Simulation summary

Calculations on C1 O4 Si1 (P21) with DFT-PBEsol yield an atomic volume of 10.7 A^3/atom.

With MACE-MPA-0 (machine-learned potential), we obtain for cubic PTO (at 6 GPa) an atomic volume of 12.2 A^3/atom. In experiments on PbTiO3 (P4mm) at ambient pressure, the volume is 12.63 Å³/atom (diffraction).

With PBE+D3(BJ), we obtain for Mo1 Re1 S2 Se2 (P-6m2) an atomic volume of 18.6 A^3/atom.

With PET-OMat-S (machine-learned potential), we obtain for Co3 Ge1 Si2 Ti3 (P-6) (+1.2% uniaxial strain along [1-100]) an atomic volume of 13.3 A^3/atom.